When Ni2 O7 P1 Ta1 (Cm) is calculated with HISS (remark: not the ground state), the average volume per atom is 11.8 Å3/atom.
We ran N12 on Ag1 Cs1 Se2 Zn1 (Cmme) and found that its aggregate shear-wave velocity V$_{S}$ is 1.205 km/s and its Debye temperature (elastic) is 130.0 K.
When Ga2 O5 Zn2 (R3m) is calculated with DFT (LDA), the average volume per atom is 10.6 Å3/atom.
We ran DFT (r2SCAN) on Cu1 Nb2 Sb3 (P-4m2) (+1.5% uniaxial deformation along [001], cell otherwise fixed) and found that its electronic DOS in a window of about ±0.2 eV centered on the Fermi energy is 0.570 states/eV per atom, its energy relative to the unstrained structure is 3.203 meV atom⁻¹ and its axial stress under uniaxial loading (tensile positive) is 3.328 GPa.
We ran WC on Fe2CoNiPd4P4 (I-42m) (+2.25% shear strain between [100] and [001]) and found that its electronic DOS in a window of about ±0.4 eV centered on the Fermi energy is 0.393 states/eV per atom.
When PbSnSTe (P2/m) is calculated with DFT (PBEsol), the Debye temperature (elastic) is 220.0 K.
In the lab, BaTiO3 (P4mm) shows a band gap of 3.1 eV (undoped, approximate). We ran DFT (PBEsol) on rhombohedral BaTiO$_{3}$ (R3m) (at a pressure of 8 GPa) and found that its theoretical band gap is 1.92 eV.
When Ga3 Gd1 O6 (R3) is calculated with AM05+U+SOC, the magnetic moment per atom is 0.70 μB per atom.
We ran DFT (PBEsol) on Nb1 O12 Y6 (R-3) and found that its electronic DOS in a window of about ±0.4 eV centered on the Fermi energy is 0.554 states/eV per atom.
When V4C (I41/amd) is calculated with PET-OMat-S (machine-learned potential), the enthalpy of formation is -0.21 eV per atom.
When Be1 Se1 Te4 Zn4 (Imm2) is calculated with vdW-DF3-opt2, the CBM effective mass is 0.11 m0.
We ran DFT (PBEsol) on Fe1 Ni4 Rh1 (Amm2) and found that its lowest q = 0 optical phonon frequency ν$_{opt}$ (minus sign if imaginary) is 149.9 cm⁻¹.
When Cu2 Hg1 Pb1 Se4 (I-42m) is calculated with r2SCAN+SOC, the electronic DOS in a window of about ±0.2 eV centered on the Fermi energy is 0.238 states/eV per atom.
We ran SevenNet-0 (machine-learned potential) on Ba1 O4 Sr3 (Pm-3m) (-2% biaxial strain parallel to (001)) and found that its lowest q = 0 optical phonon frequency ν$_{opt}$ (minus sign if imaginary) is 52.98 cm⁻¹.
When 2H-barium nickelate (P63/mmc) (-1% uniaxial strain parallel to [0001]) is calculated with DFT (r2SCAN) (remark: without LO-TO splitting), the highest optical phonon frequency at Γ is 658 cm⁻¹.
When Cl3 Li7 O2 (I4/mmm) is calculated with DFT (PBEsol), the CBM effective mass is 0.55 m0.
We ran mBEEF on VTe2 (R3m) and found that its electronic DOS in a window of about ±0.2 eV centered on the Fermi energy is 0.177 states/eV per atom, its mean carrier speed at the Fermi energy is 1.578 10⁵ m/s, its spin polarisation of the electronic states near the Fermi level is 91.92 % and its highest spin moment of any atom is 1.378 μB.
We ran r2SCAN-L on Co1 Hf1 Pd1 Si2 (I-4m2) and found that its enthalpy of formation is -0.55 eV per atom.
When Ga4Al2AsP5 (Cm) is calculated with DFT (r2SCAN), the direction-averaged hole mass m$_{h}$ (harmonic mean) is 0.319 m0, the highest Γ-point phonon frequency of the simulation cell is 445.2 cm⁻¹ and the alloy formation enthalpy from the Cmc21 parent compounds Ga$_{2}$AlP$_{3}$ and Ga$_{2}$AlAs$_{3}$ is 5.610 meV atom⁻¹.
We ran DFT (r2SCAN) on Cr2 O6 Pb1 (P-31m) and found that its average volume per atom is 12.1 Å3/atom.
When Rh1 Sc1 Se1 (F-43m) is calculated with MACE-MPA-0 (machine-learned potential), the longitudinal wave velocity of the polycrystalline aggregate is 4.975 km/s, the aggregate shear-wave velocity V$_{S}$ is 2.221 km/s and the Debye temperature (elastic) is 279.4 K.
We ran DFT (r2SCAN) on CuPt-ordered GaAlAs$_{2}$ (-1.5% biaxial strain parallel to (0001)) and found that its average volume per atom is 22.3 Å3/atom.
When Cu2CdSnSe4 (I-42m) is measured, the volume is 24.26 Å³/atom (diffraction). When stannite-type Cu$_{2}$CdSnSe$_{4}$ is calculated with r2SCAN+D3(BJ)+SOC, the average volume per atom is 24.1 Å3/atom.
When Ba1 Mn1 O1 S1 (P2$_{1}$/m) is calculated with AK13, the magnetic moment per atom is 0.00 μB per atom.
When As2 In3 P1 (I4/mmm) is calculated with MACE-MPA-0 (machine-learned potential), the enthalpy of formation is -0.03 eV per atom.
When Al2 Si4 Ta3 (C2) (same cell size and shape as Mo$_{3}$Al$_{2}$Si$_{4}$) is calculated with revTPSS, the electronic DOS in a window of about ±0.2 eV centered on the Fermi energy is 0.171 states/eV per atom.
We ran DFT (LDA) on Ti2Ru (P-3m1) and found that its magnetic moment per atom is 0.00 μB per atom.
We ran DFT (PBEsol) on Ga1 Hf2 Ni1 (P4/mmm) and found that its C$_{13}$ is 118.6 GPa, its C$_{33}$ is 194.0 GPa, its C$_{44}$ is 57.60 GPa, its polarization-averaged intraband plasma energy is 4.447 eV, its ħω_p,ab is 4.379 eV and its c-axis unscreened plasma energy is 4.582 eV.
When CsScTe2 (P63/mmc) is calculated with PET-MAD-S 1.6 (machine-learned potential), the C$_{44}$ is 21.37 GPa, the VRH Poisson's ratio is 0.236, the longitudinal wave velocity of the polycrystalline aggregate is 3.418 km/s, the aggregate shear-wave velocity V$_{S}$ is 2.008 km/s and the Debye temperature (elastic) is 200.6 K.
We ran HSE12s on As1 Nb4 P3 (C2) (+0.75% biaxial strain parallel to (001)) and found that its electronic DOS in a window of about ±0.2 eV centered on the Fermi energy is 0.087 states/eV per atom, its energy relative to the unstrained structure is 2.595 meV atom⁻¹ and its avg. in-plane stress (+ = tension) is 3.392 GPa.
When Al2 B1 Ga2 P5 (R3m) is calculated with DFT (r2SCAN), the ρ is 3.187 g/cm3, the average distance from each atom to its closest neighbor is 2.242 Å, the cell length a is 3.747 Å, the lattice parameter c is 46.16 Å and the average first-shell bond length around the P site is 2.297 Å.
When TiCo2ZnGe2 (P-3m1) (on the lattice of ScCo2ZnGe2) is calculated with DFT (r2SCAN), the electron-phonon resistivity at 300 K is 43.7 μΩ cm.